{"compound": "zinc-blende BeSe", "method": "GGA-PBEsol", "volume [Å³ per atom]": 16.9}
{"compound": "CaCN2", "space_group": "P63/mmc", "experimental value": "CaCN2 (R-3m): volume = 14.54 Å³/atom (diffraction)", "method": "GGA-PBEsol", "volume [Å³ per atom]": 14.3}
{"compound": "Sr2IrPdN2", "space_group": "No. 47", "method": "SCAN+rVV10", "volume [Å³ per atom]": 18.4}
{"compound": "Ti2S4Br3Cl", "space_group": "P1", "method": "HSE06+D3(BJ)", "volume [Å³ per atom]": 22.2}
{"compound": "Mg3Sc2Fe", "space_group": "No. 123", "method": "MACE-MPA-0 (machine-learned potential)", "volume [Å³ per atom]": 20.7}
{"compound": "TiW3CN3", "space_group": "No. 38", "method": "HSE06 hybrid DFT", "volume [Å³ per atom]": 9.9}
{"compound": "In2GaAl2Sb5", "space_group": "No. 160", "system": "P = 2 GPa", "method": "r²SCAN+D3(BJ)-ATM", "volume [Å³ per atom]": 30.1}
{"compound": "Nb2B3", "space_group": "No. 44", "method": "r²SCAN-L", "volume [Å³ per atom]": 10.8}
{"compound": "Ga4Al2PSb5", "space_group": "No. 156", "method": "OFR2", "volume [Å³ per atom]": 27.0}
{"compound": "B2NP", "space_group": "No. 115", "method": "PET-OMat-S (machine-learned potential)", "volume [Å³ per atom]": 8.8}
{"compound": "hexagonal close-packed Sn", "experimental value": "Sn (I41/amd): volume = 27.05 Å³/atom (diffraction)", "method": "AM05", "volume [Å³ per atom]": 26.9}
{"compound": "TlCdInI6", "space_group": "P312", "method": "GGA-PBEsol", "volume [Å³ per atom]": 40.6}
{"compound": "Cu4As", "space_group": "I4/m", "system": "+2.4% uniaxial strain along [110]", "method": "r2SCAN meta-GGA", "volume [Å³ per atom]": 12.6}
{"compound": "Pb3HgSe3Te", "space_group": "No. 160", "method": "optB88-vdW", "volume [Å³ per atom]": 30.4}
{"compound": "LaPd2Au", "space_group": "No. 123", "method": "DFT-LDA", "volume [Å³ per atom]": 18.4}
{"compound": "AuCu3In2", "space_group": "No. 38", "method": "r²SCAN+SOC", "volume [Å³ per atom]": 15.8}